Simulation summary

formula & space group & system & functional & remark & result & experiment \\
\hline
SbN & #36 & - & r²SCAN+rVV10 & - & formation enthalpy 0.31 eV/atom & - \\
BaSr$_{2}$(PO$_{4}$)$_{2}$ & #166 & - & HSE & - & computed band-gap energy 7.37 eV & - \\
Nb2Cu3Ga & P63/mmc & (10-12) surface & r²SCAN & - & surface energy σ 2.14 J/m2 & - \\
Ga$_{4}$SnBi$_{2}$Te & #121 & - & r²SCAN+rVV10 & - & shear modulus of elasticity 26 GPa; E-modulus 65 GPa & - \\
SiBr2Cl2 & C2/c & (112) surface & r²SCAN+rVV10 & - & surface energy σ 0.10 J/m2 & - \\
Ba$_{3}$W$_{2}$O$_{9}$ & #167 & - & HSE & - & computed band-gap energy 5.03 eV & - \\
wolframite-type FeWO$_{4}$ & - & - & r²SCAN+U & - & relative volume change on filling with lithium 20.6 %; average lithium insertion voltage 1.51 V; ΔE vs. competing phases (Li-filled host) 102 meV atom⁻¹; number of Li atoms inserted per formula unit 1; mean lithium binding energy at interstitial sites 1.51 eV & - \\
PrH$_{2}$I & #166 & - & HSE & 4f levels left out & computed band-gap energy 2.41 eV & - \\
La5Si3O13 & P63/m & - & r²SCAN & - & shear modulus of elasticity 48 GPa; E-modulus 128 GPa & - \\
PtSnTe & #29 & - & r²SCAN & - & computed band-gap energy 0.00 eV & - \\
SrAl$_{4}$O$_{7}$ & #15 & nickel replacing aluminum (Ni$_{Al}$) & r²SCAN, against HSE06's band edges & - & donor transition level below the conduction band minimum 4.82 eV; acceptor level position above E$_{v}$ 2.58 eV; deepest defect transition level, from the nearer of the VBM and CBM 2.58 eV & - \\
Ge2SeS & P21/m & neutral S vacancy & r²SCAN & - & total magnetic moment difference (cell with one vacancy minus perfect cell) 0.00 Bohr magnetons & - \\
Mn2FeWO6 & P1 & - & r²SCAN+U & - & shear modulus of elasticity 53 GPa; E-modulus 142 GPa & - \\
Ba6SnNb4O18 & R-3m & - & r²SCAN & - & formation enthalpy -3.09 eV/atom & - \\
CaSnSe$_{2}$ & #166 & - & r²SCAN+rVV10 & - & compression modulus 54 GPa & - \\
rhombohedral Bi2Se3 & R-3m & - & HSE & - & computed E$_{g}$ (direct) 0.88 eV; computed E$_{gap}$ with SO coupling 0.16 eV & band gap 0.27 eV (tetradymite, 298 K), band gap 0.2 eV (trigonal layered, optical measurement) \\
Mg$_{5}$SeS$_{4}$ & #166 & ion: Sb3+ & r²SCAN with spin-orbit coupling, ΔSCF scaled to measurement & - & Sb³⁺ ¹S_0 → ³P_1 absorption energy 2.93 eV; photon energy of Sb³⁺ luminescence 2.26 eV & - \\
HfTa$_{2}$N & #129 & interstitial selenium atom (Se$_{i}$) & r²SCAN & - & change in total magnetic moment of the cell on adding one Se atom 0.00 Bohr magnetons & - \\
LaGaSe$_{2}$ & #63 & - & r²SCAN & - & net magnetization 0.00 μB per atom & - \\
V4AlC3 MAX phase & P63/mmc & - & r²SCAN & - & compression modulus 232 GPa & - \\
Sr$_{3}$Zn$_{3}$Ga (20$\bar{1}$) & #12 & - & r²SCAN & - & adsorption energy of the undissociated CH$_{4}$ molecule with the r²SCAN meta-GGA -0.12 eV & - \\
Na2Zn2S3 & P21/c & - & the study of doping limits (r²SCAN, against HSE06's band edges) & - & n-type dopability limit below the conduction-band minimum (CBM) 0.95 eV & - \\
LiGeON & #29 & - & r²SCAN+rVV10 & - & compression modulus 97 GPa & - \\
Ba2Pd8As & Amm2 & (011) surface & r²SCAN & - & surface energy σ 1.16 J/m2 & - \\
Mg$_{2}$FeIr$_{5}$B$_{2}$ & #127 & - & r²SCAN & - & mass density 14.07 g/cm3; decomposition energy ΔE$_{d}$ (compound minus competing phases) -52 meV atom⁻¹; cohesive energy of the solid 6.10 eV/atom; N(E$_{F}$) 0.27 per eV per atom & - \\
Gd3HgC & Pm-3m & (100) surface & RPBE & - & nitrogen adsorption energy calculated with the RPBE functional -1.50 eV & - \\
Pt$_{2}$CuAl & #123 & - & r²SCAN & - & root-mean-square Fermi speed ⟨v_F²⟩^(1/2) 7.42 10⁵ m/s; ħω_p,a 3.79 eV; ω$_{p}$,b 3.79 eV; ω$_{p}$,c 5.18 eV & - \\
Zr5N2 & C2/c & (510) surface & GGA-PBEsol & - & vacuum work function 3.84 eV & - \\
Zr$_{5}$Ge$_{3}$B (10$\bar{1}$2) & #193 & - & r²SCAN & - & surface energy σ 1.89 J/m2 & - \\
delta-AuSn & P63/mmc & (10-11) surface & r²SCAN & - & vacuum work function 4.52 eV & - \\
Cs$_{2}$NaVO$_{4}$ & #11 & - & r²SCAN+rVV10 & - & formation enthalpy -2.44 eV/atom & - \\
Mg4Ir7Ge6 & Im-3m & neutral Mg vacancy, Mg-rich & r²SCAN & - & defect formation energy 2.82 eV & - \\